MoWN2 (P-3m1); PBE+SOC; density of states N(E) averaged over approximately E_F ± 0.2 eV 0.452 states/eV per atom; average Fermi velocity 7.039 10⁵ m/s
PdCoSi2 (P21/m), +1.5% uniaxial strain along [100]; PBE; volume 13 Å³ per atom
SnGe5Si10 (P1), -2.4% uniaxial strain along [010]; PBEsol; volume 21 Å³ per atom
silicon(IV) oxide (Imma); LDA; computed band gap 6.3 eV [lab value: SiO2 (amorphous, fused silica): band gap = 9.0 eV (298 K)]
Ga3InTeSe3 (P3m1), uniaxial strain ε = +1% along [11-20]; PET-OMat-S+D3(BJ) (machine-learned potential); strain-induced change in total energy 0.460 meV/atom; applied uniaxial stress (σ > 0 for tension) 0.573 GPa
Sc6GaC2Bi (P4/mmm), +3% uniaxial strain along [001]; PET-MAD-S 1.6 (machine-learned potential); volume 19 Å³ per atom
AlCoMo2 (F-43m); PBEsol; average Fermi velocity 2.085 10⁵ m/s
B4NPAs2 (Pmm2), 1.5 GPa; HSE06; computed band gap 0.0 eV
dhcp palladium, input structure in space group P63/mmc; GFN1-xTB (tight binding); energy relative to fcc 13.82 meV/atom
zinc aluminum sulfide (I-4); HSE06@PBE; computed band gap 4.3 eV [lab value: ZnAl2S4 (layered hexagonal): band gap = 4.36 eV]
SrHfCO (P3m1); PBEsol; volume 18 Å³ per atom
Sn2Si3CGe4 (Imm2), +1% biaxial strain parallel to (001); GFN1-xTB (tight binding); volume 22 Å³ per atom
Sn3Co7Ag2 (P3m1); PBEsol; mass per unit volume 9.833 g/cm³; mean NN distance 2.504 Å; cell length a 4.208 Å; lattice parameter c 10.84 Å; avg. 1NN shell distance (Co site) 2.731 Å
Al2GaScN4 (Pm), uniaxial strain ε = +0.75% along [010]; PBEsol; volume 12 Å³ per atom
beta′-ZnAu; vdW-DF; volume 17 Å³ per atom [lab value: volume = 15.48 Å³/atom (diffraction)]
h-BN-type magnesium monoxide, 16 GPa; LDA (remark: without LO-TO splitting); highest-frequency Γ mode without LO–TO splitting 639 cm-1 [lab value: MgO (rocksalt, Fm-3m) at ambient pressure: highest zone-centre phonon = 396.5 cm⁻¹ (single crystal, 295 K, infrared reflectance)]
CdMg3S4 (P-43m), -4.5% biaxial strain parallel to (111); PBEsol; volume 22 Å³ per atom
ScYN2 (P-3m1); PBEsol; cell length a 3.303 Å; lattice parameter c 16.17 Å; mass per unit volume 5.280 g/cm³; mean NN distance 2.327 Å
Al2Ga3P4As (Cm), uniaxial strain ∥ [001]: +3%, transverse dimensions constant; GLLB-SC; reciprocal of the direction-averaged inverse hole effective mass 0.291 mₑ
CdCsClI2 (Pmmm), +1% biaxial strain parallel to (010); PBE; volume 40 Å³ per atom
MnVAsSb (P3m1), at 4 GPa; PBE; net magnetic moment μ 0.8 μB/atom
TiAl2SrO6 (P4/mmm), at the lattice parameters of SrAl2ZrO6; PBE; mean NN distance 1.989 Å; avg. NN distance at the Ti site (12 neighbors) 2.509 Å
defect chalcopyrite zinc indium selenide; PBE; computed minimum vertical band gap 0.970 eV [lab value: smallest direct gap = 1.82 eV (thiogallate, 300 K, optical)]
bismuth manganese trioxide (R3); r2SCAN (remark: not the ground state); computed band gap 0.7 eV [lab value: BiMnO3 (monoclinic distorted perovskite, C2/c): band gap = 0.9 eV (powder, soft X-ray emission and absorption)]
Ni2AsBr (P3m1), 4 GPa; r2SCAN; density of states at the Fermi level 0.863 states/eV per atom; average Fermi velocity 2.170 10⁵ m/s; spin polarization near the Fermi level -52.35 %; largest on-site spin moment 0.948 μ_B
ScAgSe2 (I41/amd), uniaxial strain ε = -1% along [110]; PBE; cell length a 5.468 Å; lattice parameter c 12.15 Å; mass per unit volume 5.684 g/cm³; mean NN distance 2.717 Å; distance from scandium to the closest atom in its first coordination shell 2.704 Å; longest Sc–X distance (X = first-shell neighbor) 2.754 Å [lab value: unstrained ScAgSe2 (orthorhombic, AgErSe2 type, P212121): density = 5.33 g/cm³ (X-ray density)]
TaWMo2Se8 (P-6m2), -1% biaxial strain in the (11-20) plane; PBE+D3(BJ); volume 20 Å³ per atom
PbCdO2 (P4mm); vdW-DF-C09; computed band gap 1.2 eV
Sc3GaO6 (R3), +2% biaxial strain parallel to (0001); rev-vdW-DF2; computed band gap 4.0 eV
Ni2Ag3Cu2Ga (Pmmm); WC; computed band gap 0.0 eV
wurtzite indium monophosphide, -1% biaxial strain parallel to (0001); GFN1-xTB (tight binding); strain-induced change in total energy 2.126 meV/atom; ⟨σ_∥⟩ (tension positive) -1.289 GPa
Y2ZnSe4 (I-42m); HSE06@PBE; computed minimum vertical band gap 2.751 eV